First-principles data

Experiment gives Mo2B (I4/mcm) a volume of 12.15 Å³/atom (diffraction).
Task: estimate the DFT-PBEsol result for tetragonal Mo2B [I4/mcm].
Answer: volume per atom 11.9 A^3/atom

Q: What does DFT-PBEsol give for SrMg2AsP [Cmme, orthorhombic] (2/2 SL)?
A: The volume per atom is 22.9 A^3/atom.

Q: What does DFT-PBEsol give for Nb2AlGa [P2/c, monoclinic] (2/2 SL)?
A: The volume per atom is 16.4 A^3/atom.

Q: What does PET-OMat-S (machine-learned potential) give for RuSiTe4 [Pca21, orthorhombic] (2/2 SL)?
A: The volume per atom is 24.6 A^3/atom.